Calculated properties

Ti2SnGeO8 [P-1] by PBEsol => density ρ 5.423 g/cm3, avg. NN distance rNN 1.929 Å, cell length a 4.600 Å, length of lattice vector b 5.475 Å, length of lattice vector c 5.490 Å, average distance between Sn and its 6 nearest neighbours 2.055 Å
Heusler LiAg2In [Fm-3m], (110) surface, 9.4 Å film by PBE => average DOS within approximately ±0.2 eV of the Fermi level 0.334 states/eV per atom
ordered Sn0.5Ge0.5O2 [I-4m2, #119], neutral germanium-site vacancy (V_{Ge}), 30 atoms per supercell by PBE+D3 => computed largest gap near EF 0.815 eV, computed HOMO-LUMO energy gap ΔEHL 0.815 eV
monoclinic copper germanium sulfide, (0 1 0) slab, slab thickness = 16.7 Å by PBEsol => VBM depth below vacuum 5.08 eV
GeSi2N4 [Pm, #6] by r2SCAN0 => computed energy band gap 6.09 eV
θ-aluminum oxide, (1 0 0) slab, slab thickness = 17.4 Å by MACE-MPA-0 (machine-learned potential) => γ_surf 0.63 J/m2 [experimental value: Al2O3 (phase not stated): mean surface energy = 0.905 J/m² (face)]
C54 titanium disilicide [Fddd, #70], (0 0 1) slab, slab thickness = 10.6 Å by LDA => avg. NN distance rNN 2.495 Å, distance between the top and bottom atomic planes of the slab 8.459 Å, min. internuclear distance 2.474 Å
wurtzite cadmium sulphide [P63mc, #186], (11-20) slab, slab thickness = 10.3 Å by HSE06@PBE => computed energy band gap 2.67 eV [experimental value: bulk CdS (greenockite, P63mc): band gap = 2.4 eV]
AlGaAsSb [Pm] by r²SCAN => volume per atom 26.0 Å³ per atom
BaCa2F6 [P-3m1], (10-10) surface, 3.5 Å film by HSE06@PBE => E_vac − E_CBM 1.76 eV
Al2CuAg [Cm, #8], (0 1 0) slab, slab thickness = 4.4 Å by PBE => avg. NN distance rNN 2.562 Å, distance between the top and bottom atomic planes of the slab 3.117 Å, min. internuclear distance 2.473 Å
GaNbO4 (gallium niobate) [Cmmm, #65], (0 1 0) slab, slab thickness = 10.0 Å by RPBE => E_vac − E_CBM 5.32 eV
Mo2Fe, (001) film, about 13 Å thick ({110} on the underlying cubic axes), with Re for the outermost Mo by PBEsol => net spin moment 0.75 Bohr magnetons per atom
NbSe2 (niobium diselenide) [P63/mmc, #194] by PBE (remark: doubtful) => average DOS within approximately ±0.4 eV of the Fermi level 0.709 states/eV per atom
ordered LiGeTa0.75Nb0.25O5 [Pm, #6] by SevenNet-l3i5 (machine-learned potential) => shear modulus (VRH average) 46.58 GPa, Hill-averaged Young's modulus 120.8 GPa, maximum phonon frequency at Γ (simulation cell) 914.7 cm-1, E_mix (ref. LiGeNbO5 and LiGeTaO5, both Pnma) 0.613 meV per atom
IrWO4 [P-421m, #113], niobium atom occupying a tungsten lattice site (Nb_{W}), x_Nb = 25% by PBEsol => average DOS within approximately ±0.4 eV of the Fermi level 0.407 states/eV per atom
Zn2SeTe [P2], P substituting for Se (site 1 of 2), 1 in 6 by r2SCAN+D3(BJ) => substitutional energy 1.64 eV
AlGa5As4Sb2 [P1] by r2SCANh => computed energy band gap 1.23 eV
willemite-II silicon nitride, neutral nitrogen-site vacancy (V_{N}), 28 atoms per supercell by PW91 => net μ_spin per cell 1 Bohr magnetons, largest atomic spin magnetic moment 0.101 Bohr magnetons
beta-GaS [P63/mmc], sheet, 2 layers by LDA => VBM depth below vacuum 6.08 eV [experimental value: GaS (P63/mmc): ionisation energy = 6.5 eV (ultraviolet photoemission in ultrahigh vacuum)]
LiSbSe2 [Cm], (010) surface, 8.6 Å film by PBE => VBM depth below vacuum 4.95 eV
IrWO5 [Amm2], neutral Ir-on-W antisite, 28-atom cell, from the pure elements by vdW-DF2 (remark: doubtful: it includes the strain energy of another functional's geometry) => formation energy E_f 5.16 eV
ZrSiC2 [P63mc], (10-10) surface, 8.5 Å film by PBEsol => E_vac − E_CBM 2.95 eV
B6P5N [P31m] by LDA => me* 0.34 m₀